Computed values

According to RS-DDH, the neutral v_Cs defect in Cs₂LiTlCl₆ (Fm3̄m) (supercell size: 30 atoms) has a calculated largest energy gap near the Fermi level of 3.493 eV, a calculated energy of the lowest unoccupied state relative to the highest occupied state of 0.000 eV and a highest spin moment of any atom of 0.088 μ_B. At the HSE12s level, gold(I) iodide (Fddd) shows a calculated largest energy gap near the Fermi level of 2.690 eV and a calculated energy of the lowest unoccupied state relative to the highest occupied state of 2.690 eV. According to HSE06+D3(BJ), Ta2W2O11 (R-3m) has a calculated largest energy gap near the Fermi level of 4.341 eV and a calculated energy of the lowest unoccupied state relative to the highest occupied state of 4.341 eV. At the TASK level, the Ag_Cd defect in CdSnPSb (Cc) (doped with 25% silver) shows a calculated largest energy gap near the Fermi level of 0.489 eV and a calculated energy of the lowest unoccupied state relative to the highest occupied state of 0.000 eV. At the DD-r²SCANH level, cesium carbonate (P2₁/c) shows a calculated largest energy gap near the Fermi level of 7.367 eV and a calculated energy of the lowest unoccupied state relative to the highest occupied state of 7.367 eV. At the HSE06 hybrid DFT level, a neutral Br vacancy in Cs2NaFeBr6 (I4/mmm) (30-atom cell) (remark: not the ground state; doubtful) shows a calculated largest energy gap near the Fermi level of 0.747 eV. In the lab, undoped SiO2 (phase not stated) shows a band gap of 9.2 eV. According to DFT (PBEsol), the Br_O defect (site 2 of 4) in silica (Cc) (1 in every 24 substituted) has a calculated largest energy gap near the Fermi level of 3.384 eV and a calculated energy of the lowest unoccupied state relative to the highest occupied state of 0.851 eV. Experimentally, undoped ZrO2 (P21/c) has a band gap of 5.5 eV. At the TM level, Ag substituting for Zr in monoclinic ZrO2 (P21/c) (1 in 8) shows a calculated largest energy gap near the Fermi level of 2.645 eV and a calculated energy of the lowest unoccupied state relative to the highest occupied state of 0.483 eV. In the lab, undoped Mg3V2O8 (Cmce) shows an optical gap of 3.85 eV (fundamental absorption boundary, optical absorption). At the DD-PBE0 level, the Ti_V defect in magnesium orthovanadate (R3̄m) (1 in every 4 substituted) shows a calculated largest energy gap near the Fermi level of 3.767 eV, a calculated energy of the lowest unoccupied state relative to the highest occupied state of 1.178 eV, a net spin magnetic moment per cell of 1 μ_B and a highest spin moment of any atom of 0.246 μ_B. At the HSE06 hybrid DFT level, InGa4Al3N8 (Cm) shows a calculated largest energy gap near the Fermi level of 3.172 eV and a calculated energy of the lowest unoccupied state relative to the highest occupied state of 3.172 eV. At the HSE06 hybrid DFT level, the Ga_Al defect in LiCd₂AlSe₄ (I4̄) (1 in every 5 substituted) shows a calculated largest energy gap near the Fermi level of 2.598 eV and a calculated energy of the lowest unoccupied state relative to the highest occupied state of 2.598 eV. At the r²SCAN+rVV10 level, Mn substituting for Fe in La2FeAlO6 (C2/m) (1 in 4) (remark: not the ground state; doubtful) shows a calculated largest energy gap near the Fermi level of 1.086 eV. According to HSE06 hybrid DFT, a neutral As interstitial in InAl7P2As6 (Pm) (32-atom cell) has a calculated largest energy gap near the Fermi level of 0.577 eV and a calculated energy of the lowest unoccupied state relative to the highest occupied state of 0.000 eV. At the mBEEF level, Rb₂TeBr₄I₂ (I4/m) shows a calculated largest energy gap near the Fermi level of 2.108 eV and a calculated energy of the lowest unoccupied state relative to the highest occupied state of 2.108 eV. According to HSE06 hybrid DFT, the Sn_Bi defect in Ca₄NBiSe (Cmcm) (1 in every 4 substituted) has a calculated largest energy gap near the Fermi level of 0.730 eV, a calculated energy of the lowest unoccupied state relative to the highest occupied state of 0.000 eV, a net spin magnetic moment per cell of 1 μ_B and a highest spin moment of any atom of 0.346 μ_B. At the HSE06 hybrid DFT level, a vanadium dopant on a tin site in BeAg₂SnS₄ (I4̄) (1 in every 4 substituted) (remark: doubtful) shows a calculated largest energy gap near the Fermi level of 1.318 eV. As measured, CuInTe2 (I-42d) has a band gap of 0.95 eV (chalcopyrite, 298 K). At the r²SCAN+D3(BJ)-ATM level, CuInTe2 (I-42d) shows a calculated largest energy gap near the Fermi level of 0.468 eV and a calculated energy of the lowest unoccupied state relative to the highest occupied state of 0.468 eV. In experiments on undoped GaAs0.5Sb0.5 (alloy, F-43m), the band gap is 0.81 eV. According to HSE06 hybrid DFT, the Fe_Ga defect (next to 1 As and 3 Sb) in ordered GaAs₀.₅Sb₀.₅ (Pmn2₁) (1 in every 16 substituted) (remark: doubtful: the run may have ended in a false, metastable or unconverged electronic or spin state) has a calculated largest energy gap near the Fermi level of 0.330 eV, a calculated energy of the lowest unoccupied state relative to the highest occupied state of 0.000 eV, a net spin magnetic moment per cell of 3 μ_B and a highest spin moment of any atom of 3.337 μ_B. At the vdW-DF-C09 level, the N_O defect (site 1 of 3) in K₂S₂O₅ (P2₁/m) (1 in every 20 substituted) shows a calculated largest energy gap near the Fermi level of 2.499 eV and a calculated energy of the lowest unoccupied state relative to the highest occupied state of 0.529 eV. At the HSE06 hybrid DFT level, the neutral P_Ga defect in GaAl₃P₂As₂ (Amm2) (supercell size: 32 atoms) shows a calculated largest energy gap near the Fermi level of 0.629 eV and a calculated energy of the lowest unoccupied state relative to the highest occupied state of 0.000 eV. According to DFT (PBEsol), P substituting for Te (site 2 of 3) in Cd5ZnSe3Te3 (P3m1) (1 in 9) has a calculated largest energy gap near the Fermi level of 0.281 eV and a calculated energy of the lowest unoccupied state relative to the highest occupied state of 0.000 eV. At the HSE06 hybrid DFT level, a neutral Sb vacancy in Al5P4Sb (I-4) (40-atom cell) shows a calculated largest energy gap near the Fermi level of 0.958 eV, a calculated energy of the lowest unoccupied state relative to the highest occupied state of 0.730 eV, a net spin magnetic moment per cell of 1 μ_B and a highest spin moment of any atom of 0.059 μ_B. According to r²SCAN50, the Se_Te defect in TiSnTe₄ (I4̄) (1 in every 32 substituted) has a calculated largest energy gap near the Fermi level of 2.727 eV and a calculated energy of the lowest unoccupied state relative to the highest occupied state of 2.727 eV. According to PBEsol0, the neutral Va_Te defect (next to 3 Cu and 1 Ta) in Cu₆TaVTe₈ (P4̄m2) (supercell size: 32 atoms) has a calculated largest energy gap near the Fermi level of 1.976 eV and a calculated energy of the lowest unoccupied state relative to the highest occupied state of 1.976 eV.